First-principles data

magnesium germanium arsenide (MgGeAs$_2$) (Pna2$_1$, No. 33); SCAN; calculated electronic band gap 1.15 eV
CoNi$_3$H$_4$ (Pm$\bar{3}$m, No. 221); LDA (VWN); calculated electronic band gap 0.00 eV
alpha-hafnium nitride bromide, atomically thin sheet, thickness 1 layer; optB88-vdW; calculated electronic band gap 2.09 eV
3R-MoSSe, atomically thin sheet, layer count 3; PBE+D3(BJ); calculated electronic band gap 0.33 eV [observed: MoSSe (P3m1): optical gap 1.68 eV (film, 1 layer, photoluminescence)]